First-principles data

Compound  Symmetry  measured  Theory  Remark  Result
CrNiAs2  P-3m1  -  r²SCAN  -  magnetic moment 0.00 μ_B/atom
orthorhombic BiSbS₃  Pnma, no. 62  -  a photodiode's simulation (drift-diffusion, with HSE06's gap and carriers and r2SCAN's spectrum)  for evenly absorbed light, since the calculation absorbs none  photodiode 3 dB bandwidth 0.79 GHz; saturation photocurrent density 821.2 A/cm²
rhombohedral Pt₂Te₃(0001) slab  R3̄m, no. 166  -  r2SCAN+rVV10  -  electron work function 4.67 eV
cristobalite-type BPO₄  -  volume = 10.38 Å³/atom (diffraction)  r2SCAN+rVV10  -  cell volume per atom 10.2 Å³ per atom
orthorhombic Sr₃Fe₂O₅  Immm, no. 71  -  r2SCAN+U with the gap of HSE06, with independent particles  -  imaginary refractive index k of the film at 365 nm 0.19; refractive index n of the film at 365 nm 2.31
trigonal K₃V₃O₈  P3̄m1, no. 164  -  r2SCAN+U, with HSE06's ε∞  -  frequency of the highest optical mode at the Γ point (LO–TO splitting included) 1011 cm⁻¹
SrZnB2O5  C2  -  an optimally tuned hybrid (PBE-based, with a spin-orbit correction)  -  excess of the minimum direct energy gap over Eg as predicted by the optimally tuned hybrid 0.53 eV
tetragonal Al₂BiAs  P4̄m2, no. 115  -  r2SCAN+rVV10  -  magnetic moment 0.00 μ_B/atom